Computed values

When ZrPtAl in P-62m is calculated with r2SCAN (remark: doubtful: it relaxed to a cell whose proportions differ from the given one's by over 8%; without LO-TO splitting), the highest zone-center phonon is 338 cm⁻¹.

We ran r2SCAN+SOC on Al4N2PAs in P3m1, trigonal (same cell size and shape as Ga4N2PAs) and found that its calculated band gap is 0.00 eV.

We ran PBEsol on PtSr2O4 in Cmmm, orthorhombic and found that its formation energy is -1.94 eV per atom.

When Al3FeTi2 in R-3m, rhombohedral is calculated with EAM (force field) (remark: doubtful: it relaxed to a cell whose proportions differ from the given one's by over 8%), the volume is 15.9 Å³ per atom.

We ran r2SCAN on MgSrBaAs2 in Cmc21, orthorhombic (remark: without LO-TO splitting) and found that its highest zone-center phonon is 270 cm⁻¹.

We ran MACE-MPA-0 (machine-learned potential) on TiFeIrZn in F-43m (remark: without LO-TO splitting) and found that its highest zone-center phonon is 217 cm⁻¹.

When RhTi2 in I4/mmm, tetragonal (ε_biax = -3.6% in the (001) plane) is calculated with AM05, the calculated band gap is 0.00 eV. As measured, unstrained RhTi2 (phase not stated) has a band gap of 0 eV (a metal, no gap).

When Mo2N in P63/mmc is calculated with PBEsol, the lattice constant a is 2.843 Å, the lattice constant c is 10.12 Å, the density is 9.660 g/cm³ and the mean distance to the nearest neighbour is 2.151 Å. Experiment gives Mo2N (fcc, Fm-3m) a density of 9.46 g/cm³.

When YRuIrGa2 in I-4m2 is calculated with HSE06, the calculated band gap is 0.00 eV.

When GaIr2Zr in I4/mmm, tetragonal is calculated with WC, the calculated band gap is 0.00 eV.

We ran Tersoff (force field) on 15R-SiC (remark: without LO-TO splitting) and found that its highest zone-center phonon is 974 cm⁻¹. Experimentally, it has a highest zone-centre phonon of 965 cm⁻¹ (15R, Raman).

We ran r2SCAN on Cd2Zn3SSe4 in R3m (-4.5% biaxial strain in the (11-20) plane) and found that its energy relative to the unstrained cell is 31.94 meV/atom and its mean in-plane stress, positive in tension is -4.565 GPa.

When Ruddlesden-Popper SnBa2O4 (+4.5% [100] uniaxial strain) is calculated with PBEsol, the calculated smallest direct gap is 3.012 eV.

When ordered ZnS0.5Te0.5 in R3m, rhombohedral (+1.8% shear deformation between [0001] and [1-100]) is calculated with HSE06, the lowest optical phonon at the zone centre (negative if imaginary) is 37.25 cm⁻¹.

When Si4C3Ge in P-43m, cubic is calculated with PBEsol, the density of states within about 0.2 eV of the Fermi level is 0.144 states/eV per atom.

When KCsS in R-3m, rhombohedral is calculated with PBEsol, the lowest optical phonon at the zone centre (negative if imaginary) is 47.66 cm⁻¹, the mean electronic relative permittivity is 3.446, the long-wavelength refractive index (mean over directions) is 1.856 and the birefringence (extraordinary less ordinary index) is -0.024.

We ran r2SCAN50 on BeO in I4/m, tetragonal (ε_biax = +4.5% in the (001) plane) and found that its calculated band gap is 10.98 eV. Measurements on unstrained BeO (wurtzite, P63mc) find a band gap of 10.6 eV.

We ran PET-OMat-S (machine-learned potential) on TiNbCN in R3m, rhombohedral (remark: without LO-TO splitting) and found that its highest zone-center phonon is 632 cm⁻¹.

We ran PET-OMAD-S (machine-learned potential) on K5AuI3Br in Cm and found that its formation energy is -1.32 eV per atom.

When ordered In0.25Ga0.75As in I-42m, tetragonal (under 6 GPa pressure) is calculated with HSE06, the calculated band gap is 1.50 eV. Experiment gives In0.25Ga0.75As (alloy, F-43m) a band gap of 1.18 eV (film, strained on GaAs, optical measurement).

When MoN2F4 in P-1, triclinic (-0.8% [100] uniaxial strain) is calculated with HISS, the largest spin moment on one atom is 1.237 μB.

When Nb2HfC3 in P-3m1, trigonal is calculated with PBEsol, the density of states within about 0.2 eV of the Fermi level is 0.305 states/eV per atom, the shear modulus (Hill average) is 211.1 GPa, the Young's modulus (Hill average) is 511.5 GPa, the elastic constant C11 is 562.2 GPa, the elastic constant C12 is 137.9 GPa and the elastic constant C13 is 181.5 GPa.

We ran SevenNet-0 (machine-learned potential) on SnCdPbS3 in P3m1, trigonal (ε_biax = -1.5% in the (0001) plane) and found that its energy relative to the unstrained cell is 2.539 meV/atom and its mean in-plane stress, positive in tension is -1.109 GPa.

We ran HSEsol on Zn3AuIr2 in P4/mmm, tetragonal and found that its calculated band gap is 0.00 eV.